Simulation summary

* Sc3Ga2N5 (I4/mmm): WC calculated direct gap Eg,dir 0.160 eV
* ellisite (Tl3AsS3) (R3m, #160): HSE06@PBE calculated direct gap Eg,dir 1.681 eV
* Sb5GaN4As2 (P31m): r2SCAN (remark: doubtful: the gap is so narrow that the bands may be crossed or inverted) calculated direct gap Eg,dir 0.485 eV
* barium aluminum tantalate (P4/mmm, #123): HSE06@PBE calculated direct gap Eg,dir 3.168 eV
* Zn2GeTe3 (P3m1, #156): LDA calculated direct gap Eg,dir 1.034 eV
* InGaN2 (P-4m2, #115): HSE06@PBE calculated direct gap Eg,dir 1.343 eV [expt.: In0.5Ga0.5N (alloy, wurtzite, P63mc): band gap = 1.75 eV (film, 295 K, optical absorption)]
* magnesium sulfide (P3m1, #156): PBE calculated direct gap Eg,dir 3.368 eV
* TaNbO5 (P21/m, #11): r2SCAN calculated direct gap Eg,dir 3.187 eV